{"formula": "AgO2Sc", "sg": "P63/mmc", "xc": "HSE03", "calculated band gap [eV]": 3.40, "measured": "AgO2Sc (R-3m): optical gap 3.8 eV (powder, diffuse reflectance)"}
{"formula": "TaWMo", "sg": "P3m1", "xc": "PBEsol", "calculated band gap [eV]": 0.00}